Within DFT (r2SCAN), Hf substituting for Ta in Ti2TaSb (P42/mmc) (1 in 8) is found to have a lattice constant a of 5.214 Å, a lattice constant c of 5.298 Å, a mean distance from the doped site to its 14 nearest neighbours of 3.072 Å and a change in volume per atom of 0.818 %.

Ca3Cu8Ga3 (P-1) was studied in DFT (PBEsol), where its density of states within about 0.4 eV of the Fermi level equals 0.419 states/eV per atom.

Within OFR2, the HfRhNiSn(110) surface (F-43m) (slab thickness = 9.0 Å) is found to have a work function of 4.1 eV.

Within DFT (PBEsol), the Ba2Ag6As5(101) surface (I4/mmm) (slab thickness = 8.9 Å) is found to have a work function of 4.2 eV.

Within TASK, Cu3AsS4 (Pmn21) is found to have a calculated widest gap near the Fermi level of 1.250 eV and a calculated gap between filled and empty levels of 0.362 eV. Measurements on it find a band gap of 1.24 eV.

Within DFT (r2SCAN), the layered LiRhO2(11-20) surface (R-3m) (slab thickness = 9.1 Å) is found to have a surface energy of 2.3 J/m².

Mo substituting for W (site 3 of 3) in W5Al2C3 (R-3m) (1 in 20) was studied in MACE-MPA-0 (machine-learned potential), where its substitution energy equals -0.3 eV.

Within hybrid DFT (HSE06), the TiNbCN(110) surface (I4_1md) (slab thickness = 6.1 Å) is found to have a calculated band gap of 0.0 eV.

Within hybrid DFT (HSE06), the LaGa3Al(100) surface (I4mm) (slab thickness = 6.7 Å) (remark: doubtful: it includes the strain energy of another functional's geometry) is found to have a surface energy of 0.7 J/m².

Within MACE-MPA-0 (machine-learned potential), the PtNi4(110) surface (I4/m) (slab thickness = 8.0 Å) is found to have a surface energy of 2.6 J/m².

Within DFT (PBEsol), a Sn atom occupying a Mg lattice site (Sn_Mg) in MgAlB4 (P6/mmm) (1/4 substitution) is found to have a density of states within about 0.4 eV of the Fermi level of 0.110 states/eV per atom.

Within DFT (r2SCAN), a neutral Ba vacancy (8-fold site) in Ba5Au2Ga (I4/mcm) (32-atom cell) is found to have a mean outward shift of the defect site's first shell of neighbours of -0.202 Å and a largest shift of a host atom of 1.159 Å.

Within DFT (PBEsol), ordered Zr3Al0.5Ga0.5N (Amm2) is found to have a formation energy of -1.1 eV per atom.

ScTi3Co6Ni2 (R3m) was studied in SevenNet-l3i5 (machine-learned potential), where its shear modulus (Hill average) equals 56.21 GPa, its Young's modulus (Hill average) equals 150.8 GPa, its elastic constant C11 equals 263.1 GPa, its elastic constant C12 equals 138.1 GPa, its elastic constant C13 equals 108.7 GPa and its elastic constant C33 equals 207.3 GPa.

A neutral Si vacancy (site 3 of 11) in GeSi15 (Pmm2) (32-atom cell, Ge-rich) was studied in DFT-LDA (remark: doubtful: it includes the strain energy of another functional's geometry), where its formation energy equals 3.5 eV.

The (11-20) surface of Th2N2Se (P-3m1) (4.0 Å film) was studied in mBEEF (remark: doubtful: it includes the strain energy of another functional's geometry), where its surface energy equals 0.9 J/m².

Li2PtH6 (lithium hexahydridoplatinate(IV)) (Fm-3m) was studied in HISS, where its calculated band gap equals 4.4 eV.

Within DFT (PBEsol), the Y4RuIr2(0001) surface (R-3m) (slab thickness = 15.5 Å) is found to have a density of states within about 0.2 eV of the Fermi level of 0.545 states/eV per atom.

Within DD-RSH-CAM, a Sb atom occupying a Mo lattice site (Sb_Mo) in β-zinc molybdenum oxide (1/4 substitution) is found to have a calculated widest gap near the Fermi level of 2.661 eV, a calculated gap between filled and empty levels of 0.929 eV, a net spin moment of the cell of 1 μB and a largest spin moment on one atom of 0.456 μB. Measurements on undoped ZnMoO4 (wolframite, P2/c) find a band gap of 3.22 eV.

Within hybrid DFT (HSE06), a neutral P antisite on the Zn site (P_Zn) in AcZn2PN4 (I-42m) (32 atoms per supercell) is found to have a calculated widest gap near the Fermi level of 1.442 eV, a calculated gap between filled and empty levels of 1.442 eV, a net spin moment of the cell of 1 μB and a largest spin moment on one atom of 0.267 μB.

the ordered Cd0.8Hg0.2Se0.2Te0.8(010) surface (Cm) (slab thickness = 4.5 Å) was studied in HISS, where its calculated smallest direct gap equals 2.831 eV.

Sc3SiSe (P2_1/m) was studied in r2SCAN+rVV10, where its density of states within about 0.2 eV of the Fermi level equals 0.905 states/eV per atom.

A neutral H interstitial (H_i) in FeIr7 (Fm-3m) (32 atoms per supercell) was studied in DFT (r2SCAN), where its density of states within about 0.4 eV of the Fermi level equals 0.800 states/eV per atom, its spin polarisation near the Fermi level equals -0.51 %, its net spin moment of the cell equals 0.127 μB and its largest spin moment on one atom equals 3.411 μB.

Within SOGGA, MgZr2In (P4/mmm) is found to have a density of states within about 0.4 eV of the Fermi level of 0.853 states/eV per atom.

Within WC, the TiTaW2(010) surface (Imm2) (slab thickness = 4.5 Å) is found to have a calculated band gap of 0.0 eV.

HfTi2TaS2Te5Se (Pm) was studied in HSE12s, where its calculated band gap equals 0.0 eV.

Within r2SCAN+D3(BJ), a Bi atom occupying a Se lattice site (Bi_Se) (site 2 of 2) in ordered Cd0.5Zn0.5S0.25Se0.75 (Amm2) (1/12 substitution) (remark: doubtful: it includes the strain energy of another functional's geometry) is found to have a substitution energy of 2.9 eV.

Within DFT (r2SCAN), a Sr atom occupying a Cs lattice site (Sr_Cs) in ordered Cs0.5K0.5PtO2 (Pm) (1/4 substitution) is found to have a density of states within about 0.4 eV of the Fermi level of 0.500 states/eV per atom.

Hf4Fe (I4/m) was studied in PET-OMat-S (machine-learned potential) (remark: without LO-TO splitting), where its highest zone-center phonon frequency equals 156 cm⁻¹.

Within PET-OMat-S (machine-learned potential), MnPdPt3Zn3 (Pmmm) is found to have a shear modulus (Hill average) of 60.02 GPa, a Young's modulus (Hill average) of 160.1 GPa, a highest zone-centre vibration of the computed cell of 213.9 cm⁻¹, an energy of mixing from MnPd4Zn3 and MnPt4Zn3 in the Pmmm structure of -11.19 meV/atom, a Poisson's ratio (Hill average) of 0.334 and a longitudinal speed of sound in a polycrystal of 4.253 km/s.

The (001) surface of CaRhSn2 (Cmcm) (7.5 Å film) was studied in hybrid DFT (HSE06) (remark: doubtful), where its density of states within about 0.2 eV of the Fermi level equals 0.349 states/eV per atom.

the Pt2Pd7(10-10) surface (P-62m) (slab thickness = 6.6 Å) was studied in HISS, where its calculated band gap equals 0.0 eV.